* monoclinic germanium phosphide (C2/m): DFT-LDA mean atomic volume 19.1 Å³/atom; vs measured: volume = 20.75 Å³/atom (90 K, diffraction)
* B20 Eu9 Mg1 O41 S2 (P63/m): r2SCAN, at 300 K with vibrations mean atomic volume 10.3 Å³/atom
* indium niobate (P2/c): GGA-PBEsol mean atomic volume 12.1 Å³/atom; vs measured: volume = 11.96 Å³/atom (diffraction)
* m-hafnium oxide: RPBE mean atomic volume 12.1 Å³/atom; vs measured: volume = 11.53 Å³/atom (diffraction)
* potassium hexafluoroyttrate (P21/c): HSEsol mean atomic volume 18.2 Å³/atom
* tolbachite (CuCl2) (C2/m): MACE-MPA-0 (a learned potential that was trained on PBE), at its own relaxed structure and not DFT's mean atomic volume 28.0 Å³/atom; vs measured: volume = 21.92 Å³/atom (diffraction)
* Fe2P-type Pt2Ge (P-62m): revPBE+D3 mean atomic volume 15.0 Å³/atom
* Pb7O4(BO3)Br3 (C2/c): vdW-DF2 mean atomic volume 24.3 Å³/atom; vs measured: volume = 21.17 Å³/atom (293 K, diffraction)